First-principles data

compound & symmetry & system & method & remark & result & expt. \\
\hline
Co5Pd3 & R3m & at 10 GPa & r²SCAN+rVV10 & - & electronic density of states near the Fermi level (within about 0.2 eV) 0.800 states/eV per atom; DOS spin polarization near E$_{F}$ -64.06 %; highest spin moment of any atom 2.123 μB & - \\
Cs2WBr4I2 & I4/mmm & - & PBEsol & doubtful: a missing or small moment may come from starting with too little spin, or none & electronic density of states near the Fermi level (within about 0.2 eV) 1.166 states/eV per atom & - \\
Fe4CoGa5 & P4/mmm & - & r2SCAN & - & electronic density of states near the Fermi level (within about 0.2 eV) 0.859 states/eV per atom; DOS spin polarization near E$_{F}$ -53.45 %; highest spin moment of any atom 2.205 μB & - \\
CrRh$_{4}$ & I4/m, #87 & - & LDA & - & electronic density of states near the Fermi level (within about 0.2 eV) 1.146 states/eV per atom; DOS spin polarization near E$_{F}$ 15.62 %; highest spin moment of any atom 1.735 μB & - \\
V$_{2}$Cu$_{3}$Ni$_{3}$ & Pmmm, #47 & [010] axis strained by +3.6%, remaining dimensions unchanged & PBEsol & - & electronic density of states near the Fermi level (within about 0.2 eV) 1.303 states/eV per atom; DOS spin polarization near E$_{F}$ 79.53 %; highest spin moment of any atom 1.629 μB; axial stress under uniaxial loading (tensile positive) 7.464 GPa & - \\
Hf6FeGa2 & P-62m & at 8 GPa & TPSS & - & electronic density of states near the Fermi level (within about 0.2 eV) 1.021 states/eV per atom & - \\
TaCu & Cmcm, #63 & - & LDA & - & electronic density of states near the Fermi level (within about 0.2 eV) 0.725 states/eV per atom; mean carrier speed at the Fermi energy 3.624 10⁵ m/s & - \\
YZnSn2 & P4/nmm & +2.4% uniaxial strain along [100] & PBEsol & - & electronic density of states near the Fermi level (within about 0.2 eV) 0.412 states/eV per atom; energy difference ΔE with respect to the unstrained lattice 3.588 meV atom⁻¹; axial stress under uniaxial loading (tensile positive) 2.144 GPa & - \\
Ca$_{6}$Cd$_{2}$N & Fm$\bar{3}$m, #225 & - & LDA (VWN) & - & electronic density of states near the Fermi level (within about 0.2 eV) 0.878 states/eV per atom & - \\
Heusler TiCo2Sn & Fm-3m & - & PBEsol & - & electronic density of states near the Fermi level (within about 0.2 eV) 0.437 states/eV per atom; mean carrier speed at the Fermi energy 2.613 10⁵ m/s; highest spin moment of any atom 1.058 μB & ordered moment = 1.03 μB (for Co, Moment per Co) \\
In3AlNAs3 & P3m1 & on the lattice of Ga3AlNAs3 & v2-sregTM & - & electronic density of states near the Fermi level (within about 0.2 eV) 0.068 states/eV per atom & - \\
LaAuZn$_{2}$Si & Imm2, #44 & +2.4% [100] uniaxial strain & r2SCAN & - & electronic density of states near the Fermi level (within about 0.2 eV) 0.344 states/eV per atom; energy difference ΔE with respect to the unstrained lattice 3.577 meV atom⁻¹; axial stress under uniaxial loading (tensile positive) 2.599 GPa & - \\